formula; symmetry; case; theory; result; measured
Ca2HfO4; Pbam; Sb on Hf's site; r²SCAN, against HSE06's band edges; "donor level below the CBM 1.70 eV; acceptor charge transition level referenced to the VBM 3.77 eV; ionisation energy of the defect's deepest level with respect to the closer band edge 1.70 eV"; -
Sr3V2O8; R-3m; -; HSE06; theoretical energy band gap 5.29 eV; optical gap = 3.75 eV (powder, diffuse reflectance edge)
CrB-type SrGe; Cmcm; -; r2SCAN; magnetic moment per atom 0.00 μ_B/atom; -
cubic Zr3SnO8(100) surface; P-43m; -; r2SCAN; surface energy 1.56 J/m2; -
HfSiO4; I41/amd; (100) surface; r²SCAN+rVV10; "electron affinity at the semilocal level 2.31 eV; E_vac − E_VBM (semilocal DFT) 8.33 eV"; -
V7In; I4/mmm; -; PBEsol; "modulus of elasticity in shear 48 GPa; modulus of elasticity 132 GPa"; -
PrIrCl; R-3m; -; r²SCAN+D4; "elongation of the Wulff polyhedron 1; Wulff area ratio A_{hkl}/A_total for the dominant form 83 %"; -
BiO(NO3); Aem2; (100) surface; r²SCAN+rVV10; "electron affinity at the semilocal level 5.15 eV; E_vac − E_VBM (semilocal DFT) 8.50 eV"; -
Tl; P63/mmc; -; r²SCAN+rVV10; "elongation of the Wulff polyhedron 1.04; ECS flatness 1; Wulff area ratio A_{hkl}/A_total for the dominant form 19 %; average surface energy of the equilibrium crystal shape 0.524 J/m2; formation energy E_f of 5 nm NPs 0.116 eV/atom; sphericity of the Wulff shape 0.98"; Tl (phase not stated): mean surface energy = 0.56 J/m² (553 K)
hexagonal Ti2PdN; P63/mmc; -; r2SCAN; bulk modulus B_0 200 GPa; -
Ge8Se7S; P-1; orbitals: Ge S Se; r²SCAN+rVV10; "Ge s-orbital character of the CBM in the freestanding monolayer 1 %; Ge p-orbital character of the CBM in the freestanding monolayer 69 %; S s-orbital character of the CBM in the freestanding monolayer 1 %; S p-orbital character of the CBM in the freestanding monolayer 2 %; Se s-orbital character of the CBM in the freestanding monolayer 8 %; Se p-orbital character of the CBM in the freestanding monolayer 16 %"; -
kesterite Cu2ZnSnSe4; -; -; the study of doping limits (r²SCAN+rVV10, against HSE06's band edges); "p-type doping limit above the VBM 0.06 eV; n-type pinning energy below the CBM 0.24 eV; lower of the two doping limits, each measured into the gap from its band edge 0.06 eV"; -